Computed values

Within HSE06+D3, Sb2Se2Te (R-3m) (-2% [0001] uniaxial strain) is found to have a volume of 28.3 Å^3/atom. In the lab, unstrained Sb2Se2Te (R3m) shows a volume of 28.79 Å³/atom (diffraction). Within vdW-DF3-opt1, germanium(IV) selenide (GeSe2) (Pa-3) is found to have a volume of 24.6 Å^3/atom. Within DFT-PBEsol, MnNi5Cu2 (I4/mmm) (at a pressure of 8 GPa) is found to have a volume of 10.4 Å^3/atom. selenium(VI) fluoride (SeF6) (Im-3m) (at a pressure of 6 GPa) was studied in vdW-DF2, where its volume equals 13.3 Å^3/atom. aluminum orthoniobate (AlNbO4) (P21212) (ε_biax = +0.5% in the (100) plane) was studied in optPBE-vdW, where its volume equals 10.5 Å^3/atom. Ni2CuAl3 (P3m1) was studied in DFT-r2SCAN, where its volume equals 12.8 Å^3/atom. Mo4InAlC2 (P-6m2) was studied in DFT (LDA), where its volume equals 13.5 Å^3/atom. Within DFT-r2SCAN, tungsten hemiboride (W2B) (I4/mcm) (at a pressure of 6 GPa) is found to have a volume of 12.1 Å^3/atom. Experiment gives W2B (I4/mcm) at ambient pressure a volume of 12.26 Å³/atom (diffraction). Within PET-OMAD-S (machine-learned potential), InSc2CSn (P4/mmm) is found to have a volume of 18.5 Å^3/atom. Nb5Ta4Co (P4/mmm) was studied in PET-OMat-S (machine-learned potential), where its volume equals 17.5 Å^3/atom. Y2FeC (Immm) (no spin) was studied in GAM, where its volume equals 20.4 Å^3/atom. Within DFT-r2SCAN, Cu2GaAlO4 (P-3m1) (ε_biax = +0.8% in the (0001) plane) is found to have a volume of 10.6 Å^3/atom. Within rev-vdW-DF2, Pb2SSe (P4/nmm) is found to have a volume of 27.9 Å^3/atom. Within DFT-r2SCAN, caesium cyanide (CsCN) (Pmmn) is found to have a volume of 31.5 Å^3/atom. C5H4I2OS2 (C2/c) was studied in HSE06+D3(BJ), where its volume equals 15.8 Å^3/atom. FeNiCl6 (P-31m) was studied in vdW-DF-cx, where its volume equals 20.8 Å^3/atom. In4NAs2Sb (R3m) (-1% uniaxial strain along [0001]) was studied in PET-OMat-S (machine-learned potential), where its volume equals 27.5 Å^3/atom. GeSiO4 (Cm) (ordering with Cm symmetry, 75% of pairs unlike) was studied in DFT-PBEsol, where its volume equals 18.6 Å^3/atom. Within DFT-HSE06, BiAs3Se6 (P21/m) (ε_biax = +1.5% in the (001) plane) is found to have a volume of 27.0 Å^3/atom. Within PET-OMat-S (machine-learned potential), IrNiSi (P4/nmm) (at a pressure of 1.5 GPa) is found to have a volume of 12.5 Å^3/atom. Ni2GeSi (P21/m) was studied in WC, where its volume equals 12.6 Å^3/atom. Within r2SCAN-L, Zr3Ru2Pt (P4/mmm) (ε_biax = +2% in the (001) plane) is found to have a volume of 18.2 Å^3/atom. tungsten(VI) sulfide (WS3) (Pm-3m) (+0.5% [111] uniaxial strain) was studied in DFT-r2SCAN (remark: doubtful: the k-mesh, or the interpolation on it, may be too coarse), where its volume equals 25.4 Å^3/atom. Within BEEF-vdW, TlCuSe (P4/nmm) is found to have a volume of 24.8 Å^3/atom.